DFT results

## Ta$_{2}$Cr$_{3}$NbC$_{6}$ (Pmmm)
PET-OMat-S (machine-learned potential) results
volume: 10.3 Å³ per atom

## Rb2Pt3S4 (Fmmm)
PET-OMat-S (machine-learned potential) results
volume: 26.6 Å³ per atom
experiment: volume 25.59 Å³/atom (diffraction)

## BiSb$_{3}$Te$_{6}$ (Cm)
PBE+D3(BJ) results
volume: 32.0 Å³ per atom

## SiGe (Ama2)
GGA-PBEsol results
volume: 21.4 Å³ per atom

## ScInGeSiO$_{7}$ (P1)
MACE-MPA-0 (machine-learned potential) results
volume: 12.7 Å³ per atom

## HgZnSe$_{2}$ (P3m1)
GGA-PBEsol results
volume: 25.5 Å³ per atom

## In$_{2}$GaAs$_{3}$ (F222)
PET-MAD-S 1.6 (machine-learned potential) results
volume: 26.5 Å³ per atom

## InAlPAs (Cm)
GFN1-xTB (tight binding) results
volume: 23.6 Å³ per atom

## ZnSiO$_{3}$ (zinc metasilicate) (C2/m)
GGA-PBE results
volume: 9.8 Å³ per atom
experiment: ZnSiO3 (C2/c): volume 11.05 Å³/atom (diffraction)

## Ge$_{18}$SnSi (Cm)
GFN1-xTB (tight binding) results
volume: 24.6 Å³ per atom

## ZnAlCrS4 (Imma)
PET-OMat-S (machine-learned potential) results
volume: 18.1 Å³ per atom

## ScInAl$_{2}$N$_{4}$ (P3m1)
GGA-PBEsol results
volume: 12.6 Å³ per atom

## Mg2GeSiN4 (Pc)
SevenNet-0 (machine-learned potential) results
volume: 11.4 Å³ per atom

## WMoO$_{6}$ (P2$_{1}$)
r²SCAN results
volume: 13.7 Å³ per atom

## In₄NiZnO₈ (F4̄3m, cubic)
GGA-PBEsol results
volume: 12.7 Å³ per atom

## alpha-Bi$_{2}$Pd
GGA-PBEsol results
volume: 25.1 Å³ per atom
experiment: volume 24.95 Å³/atom (diffraction)

## Si$_{3}$C$_{5}$ (P$\bar{4}$3m)
PET-OMat-S (machine-learned potential) results
volume: 9.3 Å³ per atom

## SnSi3C4 (P-43m)
PBEsol+D3(BJ) results
volume: 11.5 Å³ per atom

## Ni$_{3}$Sn$_{2}$Sb$_{2}$ (C2/m)
GGA-PBEsol results
volume: 17.8 Å³ per atom

## CaSiGe (R3m)
r²SCAN results
volume: 23.1 Å³ per atom

## YScPt$_{2}$Bi$_{2}$ (P$\bar{4}$m2)
PET-OMat-S (machine-learned potential) results
volume: 24.4 Å³ per atom

## Rh$_{2}$CoNiTi$_{3}$Al (Amm2)
PET-OMat-S (machine-learned potential) results
volume: 14.0 Å³ per atom

## GeBi2Te4 (R-3m)
r²SCAN+rVV10 results
volume: 32.7 Å³ per atom
experiment: volume 29.61 Å³/atom (diffraction)

## NbC (columbium carbide) (Immm)
GGA-PBE results
volume: 11.3 Å³ per atom
experiment: NbC (Fm-3m): volume 11.16 Å³/atom (diffraction)

## SrAlGe (P$\bar{6}$m2)
SevenNet-l3i5 (machine-learned potential) results
volume: 25.8 Å³ per atom

## LaTe3 (Cmcm)
PBE+D3(BJ) results
volume: 31.1 Å³ per atom

## TiGeO$_{4}$ (Immm)
MACE-MPA-0 (machine-learned potential) results
volume: 11.7 Å³ per atom

## Ta2S5 (C2/m)
PBE+D3(BJ) results
volume: 20.1 Å³ per atom

## La$_{8}$O$_{4}$SeS$_{7}$ (Pm)
SevenNet-l3i5 (machine-learned potential) results
volume: 23.4 Å³ per atom

## CrNbO$_{4}$ (chromium orthoniobate) (I$\bar{4}$m2)
MACE-MPA-0 (machine-learned potential) results
volume: 12.6 Å³ per atom

## HfZr$_{3}$ (P6$_{3}$/mmc)
GGA-PBEsol results
volume: 22.2 Å³ per atom

## Ti$_{2}$WSi$_{6}$ (C2/m)
PET-MAD-S 1.6 (machine-learned potential) results
volume: 13.7 Å³ per atom